PET-OMat-S (machine-learned potential) run on RuAgCo (P3m1, No. 156) finished: lowest ω_opt(Γ) (< 0 if imaginary) = 48.65 1/cm
HSE06 hybrid DFT run on Hf2TiCrN4 (Cmmm) (remark: doubtful) finished: magnetization M = 0.12 μB/atom
r2SCAN meta-GGA run on InSnBi (I4mm, No. 107) (remark: without LO-TO splitting) finished: highest optical phonon frequency at Γ = 86 1/cm
DFT (PBEsol) run on MnSn₂ (I4/mcm, No. 140) finished: volume = 18.8 Å³ per atom; vs observed: volume = 19.94 Å³/atom (157 K, diffraction)
HSE12 run on TiNBr (R-3m) finished: computed VBM–CBM gap = 1.71 eV
optB88-vdW run on δ′-NbN, +3% uniaxial deformation along [112̄0] finished: volume = 11.0 Å³ per atom; vs observed: unstrained NbN (P63/mmc): volume = 10.55 Å³/atom (diffraction)
TM run on Au₂AgSn (P4/mmm, No. 123) finished: volume = 18.7 Å³ per atom
DFT (PBEsol) run on Mg3Cd2ZnSe6 (P3m1) finished: elastic stiffness c13 = 36.90 GPa, elastic stiffness c33 = 82.17 GPa, elastic stiffness c44 = 13.46 GPa, VRH Poisson's ratio = 0.362, longitudinal sound velocity vl (polycrystalline) = 4.034 km s⁻¹, polycrystalline transverse sound velocity = 1.875 km s⁻¹